DFT results

Sn6Si3C (I-4m2), at 1 GPa / DFT (PBEsol) (remark: doubtful) / DOS within ~0.2 eV of E$_F$: 0.185 states/eV per atom
C7H5BrTe2 (P21) / HSE06+D3(BJ) (remark: doubtful: it includes the strain energy of another functional's geometry) / formation enthalpy: 0.3 eV per atom
triclinic C$_{14}$H$_{14}$N$_4$O$_6$ (P-1), at 4.5 GPa / r2SCAN+D3(BJ) / average volume per atom: 7 Å³ per atom [expt.: C14H14N4O6 (P-1) at ambient pressure: volume 9.58 Å³/atom (150 K, diffraction)]
tetragonal TiW$_2$Al$_5$ (P4/mmm) / TPSS / R at 589 nm: 57.05 % / RI at 589 nm: 4.364 / absorption index k at 589 nm: 3.445 / RI at 193 nm: 1.969 / absorption index k at 193 nm: 3.008
Mo3RuCN (Imm2), +0.5% uniaxial strain along [100] / DFT (PBEsol) / average volume per atom: 12 Å³ per atom
Co6HfZrTiSi6 (Fmm2) / r2SCAN meta-GGA / cell parameter a: 5.211 Å / cell parameter along the b axis: 9.568 Å / unit cell dimension c: 15.62 Å / mass density: 7.161 g cm⁻³ / ⟨d$_{NN}$⟩: 2.337 Å
monoclinic In$_2$S$_3$ (Cc), -1.5% uniaxial strain along [010] / DFT (PBEsol) / calculated lowest direct band-gap energy E$_{dir}$: 1.570 eV [expt.: unstrained In2S3 (β, I41/amd): smallest direct gap 2.03 eV (300 K, optical)]
FePdSb (P4/nmm) / rVV10 / average volume per atom: 18 Å³ per atom
orthorhombic Pb$_2$SnS$_3$ (Pmmn) / HISS / average volume per atom: 27 Å³ per atom
211 MAX phase V$_2$AlC, -1.6% biaxial strain in the (11-20) plane / r2SCAN meta-GGA / average volume per atom: 12 Å³ per atom
orthorhombic ordered Cd$_{0.5}$Zn$_{0.5}$Te (Pna2$_1$), -3.6% uniaxial strain along [001] / HSE06 hybrid DFT / calculated lowest direct band-gap energy E$_{dir}$: 1.882 eV
Ba3SiS (Imma) / DFT-LDA / calculated bandgap energy: 0.3 eV